Simulation summary

Task: estimate the r2SCAN+U result for CrO6TeY (space group No. 163).
Answer: E_hull 0.0 meV atom⁻¹, ρ_calc 5.48 g/cc and SOC-corrected formation energy -2.404 eV atom⁻¹

Task: estimate the r2SCAN with HSE06 band edges result for cubic ruthenium diselenide.
Answer: p-type limit of EF − EV -0.34 eV and depth of the n-type pinning level below EC -1.29 eV

Task: estimate the r2SCAN with HSE06 band edges result for O on the N site (ON) in yttrium carbodiimide (Y2(CN2)3) (space group No. 12) (site 4i at 0.01 0 0.24).
Answer: (+/-) level relative to the valence band maximum 2.91 eV and (+/-) level's depth below the conduction band minimum 0.66 eV

Task: estimate the r2SCAN+rVV10 with HSE06 band edges result for a native B interstitial (B(i)) in B5Bi3O12 (space group No. 62).
Answer: no. of unpaired e⁻ (charge +3) 0.00 and no. of unpaired e⁻ (charge +2) 1

Task: estimate the hybrid DFT (HSE06) result for FeMoO7V(010) (space group No. 2) (O-terminated, with FeO4 beneath, from the bulk band edges).
Answer: ionisation energy 8.61 eV

Task: estimate the r2SCAN+rVV10 result for a chemically disordered alloy of InPSb (Sb fraction 0.378) (space group No. 216).
Answer: mean separation between nearest-neighbor indium and phosphorus atoms 2.58 angstrom and mean separation between nearest-neighbor indium and antimony atoms 2.78 angstrom

Q: What does r2SCAN+U give for InO8ScW2(10-12) (space group No. 164) (terminated by half a layer of O, with O beneath)?
A: The specific surface energy is 0.45 J/m².

Q: What does r2SCAN with HSE06 band edges give for Nb on the Ti site (NbTi) in Ca2O10Si2TiZr (space group No. 2)?
A: The no. of unpaired e⁻ (charge +1) is 0.00 and the no. of unpaired e⁻ (charge 0) is 1.

Q: What does DFT (r2SCAN) give for interstitial Ti diffusion in ordered ferroelectric Hf0.5Zr0.5O2 (doubly positive, unpaired electrons: 2) (remark: r2SCAN's barrier changed by +0.37 eV from the smaller supercell to the larger, so it may not be converged in the cell's size; If the spin changes on the way, to 0 unpaired electrons, the barrier in r2SCAN could be as low as 2.49 eV; If the spin changes on the way, to 0 unpaired electrons, the barrier in HSE06 could be as low as 2.69 eV)?
A: The Em along [1 0 0] is 2.76 eV, the upper limit of the migration energy within the (0 1 0) plane is 3.00 eV and the upper-bound migration barrier for 3D percolation is 3.30 eV.

Q: What does hybrid DFT (HSE06) give for a random alloy of Al1.5Sc0.5O3 (space group R-3c)?
A: The computed band gap including spin-orbit coupling is 6.57 eV.

Q: What does r2SCAN+rVV10 give for copper metasilicate (CuSiO3) (space group No. 51)?
A: The volume is 11.2 A^3/atom.
As measured, CuSiO3 (R-3) has a volume of 15.50 Å³/atom (diffraction).

Task: estimate the r2SCAN with HSE06 band edges result for C on the P site (CP) in AsMgPSi (space group No. 24).
Answer: (0/-) level relative to the valence band maximum 0.14 eV and (0/-) level's depth below the conduction band minimum 1.75 eV

Q: What does DFT (r2SCAN) give for the (10-11) surface of BaCaAu2In2 (space group P-3m1) (ending in Ca over Au)?
A: The work function is 2.64 eV.

Q: What does DFT (r2SCAN) give for a chemically disordered alloy of Ca2Ge0.125Si0.875O4 (space group No. 62)?
A: The enthalpy of mixing is 0.7 meV atom⁻¹, the mixing enthalpy interaction parameter is 0.045 eV per shared site, the ρ_calc is 3.06 g/cc and the (V − V_Vegard)/V_Vegard is 0.0 %.

Q: What does r2SCAN+U give for the (110) surface of MnTi2O4 (space group I41/a) (ending in O over Ti2O2, from the bulk band edges)?
A: The ionisation energy is 3.67 eV.

Q: What does hybrid DFT (HSE06) give for Pb on the Ba site (PbBa) in barium hexafluoroplumbate (BaPbF6) (space group No. 148) (remark: further charges may be stable)?
A: The (2+/0) level relative to the valence band maximum is 1.59 eV and the (2+/0) level's depth below the conduction band minimum is 3.77 eV.

Q: What does r2SCAN+rVV10 with HSE06 band edges give for Ba on Cs's site in CsHoZnTe3 (space group Cmcm) (in the growth that favours it most)?
A: The defect formation energy of the +1 charge state for EF at the valence band edge is -0.43 eV and the defect formation energy of the -1 charge state for EF at the valence band edge is 3.28 eV.

Task: estimate the DFT (r2SCAN) result for the (110) surface of gadolinium niobate (GdNbO4) (space group No. 15) (GdO-terminated, with O beneath).
Answer: m_loc of the uppermost Gd sites 6.79 μ_B

Q: What does hybrid DFT (HSE06) give for As on the Al site (AsAl) in zinc blende aluminum arsenide (space group No. 216)?
A: The emission bandwidth at 300 K for hole capture by a center of charge 0 is 0.26 eV.

Q: What does r2SCAN+rVV10 give for PtAsSe4 (space group C2/m)?
A: The E_exfol is 21.4 meV Å⁻², the energy of exfoliation is 82 meV atom⁻¹, the exfoliation energy from a more stable stacking is 22.7 meV Å⁻², the N(EF) of the monolayer is 0.47 per eV per atom and the work function of the layer is 5.16 eV.

Q: What does r2SCAN+rVV10 give for NiCoMnTe3 (space group P21/m)?
A: The formation energy is -0.24 eV atom⁻¹.

Q: What does r2SCAN+U give for CaMoO5Si(110) (space group No. 15) (O-terminated, with CaSiO beneath)?
A: The specific surface energy is 1.32 J/m².

Q: What does r2SCAN+rVV10 give for Br2O2Pb2Sr (space group No. 12)?
A: The computed energy gap is 2.77 eV.

Task: estimate the r2SCAN+U result for O4WY(111) (space group No. 65) (O-terminated, with O and YW beneath).
Answer: m_loc of the uppermost W sites 0.33 μ_B

Task: estimate the r2SCAN+rVV10 result for Ba2NiGa (space group R3m).
Answer: d_interlayer (bulk) 8.65 angstrom and shortest interlayer contact distance d_min 4.92 angstrom

Q: What does r2SCAN with HSE06 band edges give for an In vacancy (VIn) in chalcopyrite AIS (remark: further charges may be stable)?
A: The ZPL (h⁺ capture at q = -1) is 0.75 eV, the structural relaxation energy after a defect of charge -1 captures a hole is 0.14 eV, the luminescence peak if a centre of charge -1 captures a hole radiatively is 0.60 eV and the emission bandwidth at 300 K for hole capture by a center of charge -1 is 0.20 eV.

Task: estimate the r2SCAN+rVV10 with HSE06 band edges result for interstitial S in Rb2Hg3S4 (space group Ibam).
Answer: (2+/0) level relative to the valence band maximum 0.80 eV, (2+/0) level's depth below the conduction band minimum 1.93 eV, (0/2-) level relative to the valence band maximum 2.50 eV and (0/2-) level's depth below the conduction band minimum 0.23 eV

Task: estimate the DFT (r2SCAN) result for NiPW(10-10) (space group No. 189) (W-terminated, with P beneath).
Answer: specific surface energy 2.15 J/m²

Task: estimate the hybrid DFT (HSE06) result for a pair made of Al on the Hf site and La on the Hf site (AlHf–LaHf) in ferroelectric orthorhombic hafnia (remark: the host may rearrange around Al_Hf–La_Hf(+1)).
Answer: magnetic moment (q = +1) 1 μ_B

Q: What does r2SCAN+rVV10 give for Au2Cs2S4Sn(001) (space group No. 70) (CsAu-terminated, with 2 S beneath, from the bulk band edges)?
A: The conduction band minimum below the vacuum level is 2.88 eV.

Task: estimate the DFT (r2SCAN) result for Al20LaTi2(111) (space group No. 227) (La-terminated, with 3 Al beneath and, on the other side, terminated by 3 Al, with 3 Al and 6 Al beneath).
Answer: γ_avg 1.16 J/m² and mean tensile surface stress averaged over in-plane directions 1.9 N/m

Q: What does hybrid DFT (HSE06) give for a pair made of C on the Si site and a Si vacancy (CSi–VSi) in alpha-quartz silicon dioxide (space group No. 154) (remark: C_Si–v_Si(-4) may not be converged; C_Si–v_Si can rearrange into a lower defect; shallow levels aren't counted)?
A: The lowest stable charge state q_min is -4 e.